Calculated properties

Task: estimate the DFT (LDA) result for YNi2P2 (space group P4/nmm).
Answer: heat of formation -1.14 eV atom⁻¹

Q: What does DFT (LDA) give for Ge7C (space group P-43m, #215)?
A: The calculated band gap is 0.00 eV.

Task: estimate the HSE06+D3 result for N2O (space group Pnma) (at 2 GPa).
Answer: calculated minimum direct band gap 7.566 eV

Task: estimate the DFT (r2SCAN) result for the manganese vanadium boride MnVB6 (space group Cm, #8).
Answer: cell parameter a 7.445 Å, unit cell dimension b 2.957 Å, lattice parameter c 5.843 Å, crystallographic density D_x 4.710 g/cm3, average nearest-neighbor distance ⟨d_NN⟩ 1.820 Å and β angle of the conventional unit cell 110.6 deg

Q: What does r2SCAN+rVV10 give for VMo2Se2Te4 (space group P3m1, #156) (+1% (0001) biaxial strain)?
A: The atomic volume is 25.1 Å³ per atom.

Task: estimate the DFT (LDA) result for the strontium scandium gold oxide Sr2ScAuO6 (space group Fm-3m, #225) (at a pressure of 3 GPa) (remark: doubtful).
Answer: average electron effective mass 0.52 m₀

Task: estimate the mBEEF result for ZnAsP (space group I2_12_12_1, #24).
Answer: average electron effective mass 0.23 m₀

Task: estimate the rev-vdW-DF2 result for the palladium gold fluoride PdAu2F5 (space group C2/m, #12) ([100] axis strained uniaxially by +1%).
Answer: energy relative to the unstrained structure 0.611 meV atom⁻¹ and applied uniaxial stress (σ > 0 for tension) 1.063 GPa

Task: estimate the DFT (LDA) result for Cr2AsTe6 (space group P-31m).
Answer: magnetization M 0.47 μB/atom

Task: estimate the SevenNet-l3i5+D3(BJ) (machine-learned potential) result for Hf2SiGeO8 (space group I-4m2).
Answer: compression modulus 221 GPa

Q: What does AM05 give for Nb3TiSi2Sn2 (space group P-3m1) (P-3m1 order with 20% unlike pairs)?
A: The electronic density of states near the Fermi level (within about 0.4 eV) is 0.539 states/eV per atom.

Task: estimate the rVV10 result for C10H5ClO3 (space group P-1, #2).
Answer: atomic volume 10.7 Å³ per atom
Experiment gives C10H5ClO3 (P-1) a volume of 11.05 Å³/atom (100 K, diffraction).

Q: What does DFT-PBEsol give for LiGe6 (space group Cmcm)?
A: The calculated band gap is 0.00 eV.

Task: estimate the PET-OMat-S (machine-learned potential) result for intermetallic Re3Ir (space group Pm-3m, #221) (under biaxial strain of +2% in the (001) plane, other dimensions fixed).
Answer: energy relative to the unstrained structure 27.79 meV atom⁻¹ and direction-averaged in-plane stress σ_ip (positive for tension) 14.37 GPa

Task: estimate the SevenNet-l3i5 (machine-learned potential) result for the silver copper titanium selenide Ag2CuTiSe4 (space group I-4, #82) (remark: without LO-TO splitting).
Answer: highest optical phonon frequency at Γ 290 1/cm

Task: estimate the DFT (r2SCAN) result for the indium gallium antimonide In4GaSb5 (space group I-4, #82).
Answer: atomic volume 33.8 Å³ per atom

Task: estimate the MS-B86bl result for Sc4As3N (space group Pm-3m, #221).
Answer: heat of formation -1.19 eV atom⁻¹

Q: What does hybrid DFT (HSE06) give for intermetallic Co3Al4 (space group I4/mmm, #139) (+1.5% (001) biaxial strain)?
A: The magnetization M is 0.51 μB/atom.

Q: What does DFT-PBEsol give for Al3N2As (space group I-4m2, #119) (+1.5% (001) biaxial strain)?
A: The lowest zone-centre optic mode frequency (negative when imaginary) is 134.5 1/cm.

Q: What does AM05 give for AgAsF4 (space group Pmn2_1, #31) (constrained to the AgSbF4 lattice) (remark: doubtful)?
A: The hole effective mass (harmonic mean over directions) is 3.930 m₀.

Q: What does DFT-PBEsol give for intermetallic ReNiSn (space group P-43m, #215) (at a pressure of 15 GPa)?
A: The optical reflectance for 589 nm light is 55.45 %, the n(589 nm) is 3.731, the extinction coefficient at 589 nm is 3.334, the n(193 nm) is 1.539 and the extinction coefficient at 193 nm is 2.562.

Q: What does DFT (LDA) give for the cesium rubidium manganese oxide CsRb2MnO4 (space group I-42m, #121) (at a pressure of 1 GPa)?
A: The magnetization M is 0.25 μB/atom.

Task: estimate the optPBE-vdW result for the hafnium platinum selenide HfPt2Se6 (space group C2/m, #12).
Answer: heat of formation -0.67 eV atom⁻¹

Q: What does r2SCAN+D3(BJ) give for C28H12F4N4O2S2 (space group P-1, #2) (at a pressure of 1 GPa) (remark: doubtful: the cell isn't fully relaxed)?
A: The calculated minimum direct band gap is 0.401 eV.

Q: What does DFT-PBEsol give for NaNCO (space group R3m, #160) (-1.2% (0001) biaxial strain)?
A: The cell parameter a is 3.564 Å, the lattice parameter c is 15.19 Å, the crystallographic density D_x is 1.938 g/cm3, the average nearest-neighbor distance ⟨d_NN⟩ is 1.508 Å, the minimum distance from Na to its nearest neighbors is 2.422 Å and the distance from sodium to the furthest atom in its first coordination sphere is 2.469 Å.
Experimentally, unstrained NaNCO (F5_1 type, R3m) has a density of 1.937 g/cm³. Experimentally, unstrained NaNCO (R3m) has a = 3.576, c = 15.1 Å.

Task: estimate the DFT-PBEsol result for Bi2WO6 (space group Aea2) (-1% biaxial strain in the (100) plane).
Answer: hole effective mass (harmonic mean over directions) 4.579 m₀, energy relative to the unstrained structure 1.129 meV atom⁻¹ and direction-averaged in-plane stress σ_ip (positive for tension) -1.364 GPa

Task: estimate the DFT (r2SCAN) result for Pb3NiO4 (space group R-3c).
Answer: heat of formation -0.94 eV atom⁻¹

Q: What does DFT-PBEsol give for the iridium germanide IrGe (space group Pnma, #62) (at a pressure of 9 GPa)?
A: The electronic density of states near the Fermi level (within about 0.2 eV) is 0.509 states/eV per atom.

Task: estimate the WC result for the cesium magnesium cadmium arsenide CsMg2Cd2As3 (space group Pmmm, #47).
Answer: calculated band gap 0.57 eV

Task: estimate the hybrid DFT (HSE06) result for molybdenum trioxide (space group Cmcm, #63) ([100] axis strained uniaxially by -2%).
Answer: calculated band gap 1.08 eV
As measured, unstrained MoO3 (Pnma) has an optical gap of 3.05 eV (approximate).

Q: What does DFT-PBEsol give for intermetallic Co2AgCuAl6 (space group P3m1, #156) (at a pressure of 12 GPa)?
A: The electronic density of states near the Fermi level (within about 0.2 eV) is 0.346 states/eV per atom.

Task: estimate the DFT-PBEsol result for AgEuTeF (space group P4/nmm, #129).
Answer: magnetization M 1.75 μB/atom